Simulation summary

* Ru2AlNi (Pmm2): PBEsol computed band gap 0.00 eV
* Ti2RuB2 (P4/mbm): r2SCAN (remark: doubtful) ρ_ph(300 K) in the ab plane 40.44 micro-ohm cm, c-axis resistivity due to electron-phonon scattering at 300 K 18.61 micro-ohm cm, λ 0.166, electron mean free path λ (300 K) 18.75 nm
* Zr3BN (R-3), on the lattice of Zr3CN: HSE06 density of states N(E) averaged over approximately E_F ± 0.2 eV 0.470 states/eV per atom
* RuTeSe (Pmn21): r2SCAN formation energy per atom -0.44 eV atom⁻¹
* NiPt5Cu4Ga2 (C2/m), at 12 GPa: MACE-MPA-0 (machine-learned potential) (remark: without LO-TO splitting) maximum zone-center phonon frequency (no LO-TO splitting) 258 cm^-1
* Cd2AgSn (F-43m): PBEsol density of states N(E) averaged over approximately E_F ± 0.2 eV 0.497 states/eV per atom, mean carrier speed at the Fermi energy 10.50 10⁵ m/s
* ordered KGa0.5In0.5O2 (P2/m): r2SCAN+D3(BJ)-ATM CBM effective mass 0.33 m_0
* Zr3Au (P4/mmm), on the lattice of Nb3Au: OFR2 computed band gap 0.00 eV; vs lab value: unstrained Zr3Au (Pm-3n): band gap 0 eV (a metal, no gap)
* chalcopyrite ZnSiN2: PBEsol bulk modulus 211 GPa
* Sr2OIBr (Ima2), -0.75% biaxial strain in the (100) plane: MACE-MPA-0 (machine-learned potential) cell volume per atom 30.8 Å3/atom
* AgInGa4S4Se4 (P-42m), +1.5% shear strain between [110] and [001]: PBEsol lowest zone-center optical phonon frequency (negative if imaginary) 39.91 cm^-1
* MgInP (P3m1): PET-OMat-S (machine-learned potential) c44 11.84 GPa, Voigt-Reuss-Hill Poisson ratio ν_VRH 0.318, polycrystalline longitudinal sound velocity 3.799 km s⁻¹, speed of sound (shear waves, polycrystal) 1.962 km s⁻¹, Debye temperature derived from elastic moduli 229.1 K